Task: estimate the DFT (r2SCAN) result for Lu3NiPd2In3 in P-62m.
Answer: volume 20 Å³/atom

Task: estimate the DFT (r2SCAN) result for CsFeNiAs2 in Pmma.
Answer: formation energy -0.4 eV/atom

Task: estimate the DFT (r2SCAN) result for AgTaO3 in R-3c.
Answer: net magnetic moment 0.0 μB/atom

Task: estimate the hybrid DFT (HSE06) result for ZnBrCl in Pmm2.
Answer: calculated least direct gap 4.41 eV

In experiments on P4N4Cl8 (phase not stated), the formation enthalpy is -259.2 kcal/mol, or -0.7025 eV/atom (relative to white phosphorus).
Task: estimate the r2SCAN+D4 result for P4N4Cl8 in P-4.
Answer: formation energy -0.7 eV/atom

Task: estimate the DFT (r2SCAN) result for Li2Ca2MgO4 in R-3m.
Answer: density 3.10 g/cm³, energy above competing phases 63 meV/atom and cohesive energy 4.95 eV/atom

Q: What does hybrid DFT (HSE06) give for TlSnF3 in R3m?
A: The calculated band gap is 3.2 eV.

Q: What does r2SCAN+U give for Mn2TeO6 in R3?
A: The largest atomic moment is 4.22 μB, the magnetisation is 0.00 T and the lead of parallel spins over the best other order is -16 meV per magnetic atom.

Q: What does DFT (r2SCAN) give for YMo2Si2C in P4/mmm?
A: The density is 6.21 g/cm³, the energy above competing phases is 72 meV/atom, the cohesive energy is 5.86 eV/atom and the states at Fermi level is 0.46 per eV per atom.

Task: estimate the GW (G0W0@r2SCAN) result for PdO2 in P6_3mc (start: r²SCAN).
Answer: calculated band gap 2.1 eV

Q: What does DD-r2SCANH with spin-orbit coupling give for ordered NaBr0.25Cl0.75 in Pm-3m?
A: The calculated band gap is 8.3 eV.

Q: What does r2SCAN+U give for K2VCl6 in I4/mmm (remark: the magnetic order is undecided)?
A: The largest atomic moment is 0.97 μB, the magnetisation is 0.05 T and the lead of parallel spins over the best other order is 0.0 meV per magnetic atom.

Q: What does r2SCAN+rVV10 give for double perovskite Cs2KBiF6?
A: The net magnetic moment is 0.0 μB/atom.

In the lab, CaGa2O4 (P21/c) shows a volume of 13.29 Å³/atom (diffraction).
Q: What does r2SCAN+U give for CaGa2O4 in Fd-3m?
A: The volume is 12 Å³/atom.

Q: What does DFT (r2SCAN) give for AgSnF6 in I4/mmm?
A: The formation energy is -2.1 eV/atom.

Task: estimate the hybrid DFT (HSE06) result for K3P in P6_3/mmc.
Answer: calculated band gap 0.8 eV